Calculated properties

According to DFT (PBEsol), Co2RhNb in P4/mmm (remark: without LO-TO splitting) has an ω_max(Γ) of 251 1/cm.
At the r2SCAN meta-GGA level, antifluorite Mg2Si (uniaxial strain ∥ [111]: +2%) (remark: without LO-TO splitting) shows an ω_max(Γ) of 288 1/cm. As measured, unstrained Mg2Si (Fm-3m) has a highest zone-centre phonon of 267 cm⁻¹ (at 300 K).
According to DFT (PBEsol), Ba2SrSO6 in Fm-3m (remark: without LO-TO splitting) has an ω_max(Γ) of 742 1/cm.
At the r2SCAN+rVV10 level, Zr3S4Te2 in P-3m1 (remark: without LO-TO splitting) shows an ω_max(Γ) of 322 1/cm.
According to DFT (PBEsol), Tl3NaBr4 in Cmmm (uniaxial strain ∥ [010]: +1%) (remark: without LO-TO splitting) has an ω_max(Γ) of 116 1/cm.
At the DFT (PBEsol) level, CaLaAgSeTe2 in Cmcm (remark: without LO-TO splitting) shows an ω_max(Γ) of 160 1/cm.
At the DFT-LDA level, AgAuCl6 in R-3 (biaxial ε∥ = -0.5%, (0001) plane) (remark: without LO-TO splitting) shows an ω_max(Γ) of 305 1/cm.
At the r2SCAN meta-GGA level, AlIn3SbN3 in Pmm2 (remark: without LO-TO splitting) shows an ω_max(Γ) of 566 1/cm.
According to r2SCAN meta-GGA, ScZrY2P2 in Immm (biaxial ε∥ = -0.8%, (001) plane) (remark: without LO-TO splitting) has an ω_max(Γ) of 270 1/cm.
According to PET-OMat-S (machine-learned potential), SnCaTe2 in R-3m (remark: without LO-TO splitting) has an ω_max(Γ) of 174 1/cm.
According to MACE-MPA-0 (machine-learned potential), MoHf2 in Cmcm (remark: without LO-TO splitting) has an ω_max(Γ) of 149 1/cm.
According to PET-OMAD-S (machine-learned potential), TiCu2Al in Fm-3m (remark: without LO-TO splitting) has an ω_max(Γ) of 282 1/cm.
According to DFT (PBEsol), KCoS2 in R3m (remark: without LO-TO splitting) has an ω_max(Γ) of 346 1/cm.
At the DFT (PBEsol) level, SnMg2GeSe6 in R3 (remark: without LO-TO splitting) shows an ω_max(Γ) of 257 1/cm.
At the rev-vdW-DF2 level, 2Ha-TaSe2 (uniaxial strain ∥ [1-100]: +1.6%) (remark: without LO-TO splitting) shows an ω_max(Γ) of 255 1/cm.
At the r2SCAN meta-GGA level, ε-CoSi (uniaxial strain ∥ [111]: -1.5%) (remark: without LO-TO splitting) shows an ω_max(Γ) of 454 1/cm. Experiment gives unstrained CoSi (B20 cubic, P213) a highest zone-centre phonon of 423.4 cm⁻¹ (single crystal, 40 K, inelastic neutron scattering).